Computed values

Formula	Symmetry	Case	Method	Result	measured
orthorhombic GaO	Imm2	temperature: 300	HSE06	lattice part of the thermal conductivity parallel to c at 300 K (Boltzmann transport theory, HSE06 hybrid DFT) 35.32 W m-1 K-1	-
orthorhombic HfO4Sn	Cmmm	temperature: 300, grain: 20	HSE06	lattice part of the thermal conductivity parallel to c at 300 K (Boltzmann transport theory, HSE06 hybrid DFT) 48.32 W m-1 K-1	-
θ-Al2O3	C2/m	temperature: 300, grain: 20	HSE06	lattice part of the thermal conductivity parallel to c at 300 K (Boltzmann transport theory, HSE06 hybrid DFT) 33.96 W m-1 K-1	Al2O3 (sapphire, R-3c): thermal conductivity 35 W/(m K) (single crystal, along c, 311 K, high vacuum apparatus)
orthorhombic Ga2MgN4Si	Pmn21	temperature: 300	HSE06	lattice part of the thermal conductivity parallel to c at 300 K (Boltzmann transport theory, HSE06 hybrid DFT) 76.83 W m-1 K-1	-
TmCuZnS3	R3m	temperature: 300	HSE06	lattice part of the thermal conductivity parallel to c at 300 K (Boltzmann transport theory, HSE06 hybrid DFT) 3.26 W m-1 K-1	-
monoclinic BaGa2O6Sn	C2/m	temperature: 300	HSE06	lattice part of the thermal conductivity parallel to c at 300 K (Boltzmann transport theory, HSE06 hybrid DFT) 4.40 W m-1 K-1	-
chalcopyrite As2BeGe	-	temperature: 300	HSE06	lattice part of the thermal conductivity parallel to c at 300 K (Boltzmann transport theory, HSE06 hybrid DFT) 48.48 W m-1 K-1	-
mazorite (Ba3O8P2)	-	temperature: 300	HSE06	lattice part of the thermal conductivity parallel to c at 300 K (Boltzmann transport theory, HSE06 hybrid DFT) 1.66 W m-1 K-1	-
orthorhombic IrMgRhS4	Imma	temperature: 300	HSE06	lattice part of the thermal conductivity parallel to c at 300 K (Boltzmann transport theory, HSE06 hybrid DFT) 29.05 W m-1 K-1	-
tetragonal Be2H2Se	I-42d	temperature: 300, grain: 20	HSE06	lattice part of the thermal conductivity parallel to c at 300 K (Boltzmann transport theory, HSE06 hybrid DFT) 29.86 W m-1 K-1	-
RuGa3	P42/mnm	temperature: 300	HSE06	lattice part of the thermal conductivity parallel to c at 300 K (Boltzmann transport theory, HSE06 hybrid DFT) 6.05 W m-1 K-1; HSE06 isotope effect P = κ_pure/κ_nat − 1 on the lattice thermal conductivity at 300 K 1.8 %	thermal conductivity 7 W/(m K) (300 K, less the electrons' part, lattice part)
tetragonal GeO4Si	I-4	temperature: 300	HSE06	lattice part of the thermal conductivity parallel to c at 300 K (Boltzmann transport theory, HSE06 hybrid DFT) 8.37 W m-1 K-1	-
KLa2Ga3GeAs4O2	P21/m	temperature: 300	HSE06	lattice part of the thermal conductivity parallel to c at 300 K (Boltzmann transport theory, HSE06 hybrid DFT) 2.13 W m-1 K-1	-
tetragonal F4KY	P4/mmm	temperature: 300	HSE06	lattice part of the thermal conductivity parallel to c at 300 K (Boltzmann transport theory, HSE06 hybrid DFT) 2.53 W m-1 K-1	-
rhombohedral AlF3	-	temperature: 300	HSE06	lattice part of the thermal conductivity parallel to c at 300 K (Boltzmann transport theory, HSE06 hybrid DFT) 19.62 W m-1 K-1	AlF3 (phase not stated): thermal conductivity 0.31 W/(m K) (cross-plane, 0.194-0.544 um film on sapphire)
zircon-type O4SiZr	-	temperature: 300	HSE06	lattice part of the thermal conductivity parallel to c at 300 K (Boltzmann transport theory, HSE06 hybrid DFT) 23.73 W m-1 K-1	thermal conductivity 4.05 W/(m K) (zircon, single crystal, along c, 311 K, natural mineral, high vacuum apparatus)
rhombohedral Au6Ge3P12Si6Sn	R3m	temperature: 300	HSE06	lattice part of the thermal conductivity parallel to c at 300 K (Boltzmann transport theory, HSE06 hybrid DFT) 0.61 W m-1 K-1	-
half-Heusler BiLaPd	-	temperature: 300	HSE06	lattice part of the thermal conductivity parallel to c at 300 K (Boltzmann transport theory, HSE06 hybrid DFT) 3.52 W m-1 K-1	-
alpha-B6O	-	temperature: 300, grain: 20	HSE06	lattice part of the thermal conductivity parallel to c at 300 K (Boltzmann transport theory, HSE06 hybrid DFT) 213.03 W m-1 K-1	-
cristobalite-type AsBO4	-	temperature: 300	HSE06	lattice part of the thermal conductivity parallel to c at 300 K (Boltzmann transport theory, HSE06 hybrid DFT) 35.05 W m-1 K-1	-
monoclinic O3W	Pc	temperature: 300	HSE06	lattice part of the thermal conductivity parallel to c at 300 K (Boltzmann transport theory, HSE06 hybrid DFT) 3.36 W m-1 K-1	-
RbCuO	I4/mmm	temperature: 300	HSE06	lattice part of the thermal conductivity parallel to c at 300 K (Boltzmann transport theory, HSE06 hybrid DFT) 1.51 W m-1 K-1	-
Ca2NiPdO6	C2/m	temperature: 300	HSE06	lattice part of the thermal conductivity parallel to c at 300 K (Boltzmann transport theory, HSE06 hybrid DFT) 19.31 W m-1 K-1	-
trigonal CaO6SiTe	P-31c	temperature: 300	HSE06	lattice part of the thermal conductivity parallel to c at 300 K (Boltzmann transport theory, HSE06 hybrid DFT) 5.65 W m-1 K-1	-
tetragonal BeS2Zn	P-4m2	temperature: 300	HSE06	lattice part of the thermal conductivity parallel to c at 300 K (Boltzmann transport theory, HSE06 hybrid DFT) 21.12 W m-1 K-1	-
CuAu-ordered AlGaN2	-	temperature: 300	HSE06	lattice part of the thermal conductivity parallel to c at 300 K (Boltzmann transport theory, HSE06 hybrid DFT) 122.83 W m-1 K-1	-
SrBiScHfO6	Pc	temperature: 300	HSE06	lattice part of the thermal conductivity parallel to c at 300 K (Boltzmann transport theory, HSE06 hybrid DFT) 1.80 W m-1 K-1	-
tetragonal Ga2GeN4Zn	I-42m	temperature: 300	HSE06	lattice part of the thermal conductivity parallel to c at 300 K (Boltzmann transport theory, HSE06 hybrid DFT) 92.79 W m-1 K-1; HSE06 isotope effect P = κ_pure/κ_nat − 1 on the lattice thermal conductivity at 300 K 11.1 %	-
y-O7Si2Y2	-	temperature: 300	HSE06	lattice part of the thermal conductivity parallel to c at 300 K (Boltzmann transport theory, HSE06 hybrid DFT) 6.64 W m-1 K-1	O7Si2Y2 (C2/m): thermal conductivity 6.3 W/(m K) (polycrystal, 295 K, steady-state thermoreflectance)
Zn2PtO4	Imma	temperature: 300	HSE06	lattice part of the thermal conductivity parallel to c at 300 K (Boltzmann transport theory, HSE06 hybrid DFT) 17.05 W m-1 K-1	-
monoclinic O5Sb2Sr2	P21/m	temperature: 300	HSE06	lattice part of the thermal conductivity parallel to c at 300 K (Boltzmann transport theory, HSE06 hybrid DFT) 1.23 W m-1 K-1	-
rhombohedral Hf2InKN4	R-3m	temperature: 300	HSE06	lattice part of the thermal conductivity parallel to c at 300 K (Boltzmann transport theory, HSE06 hybrid DFT) 3.87 W m-1 K-1	-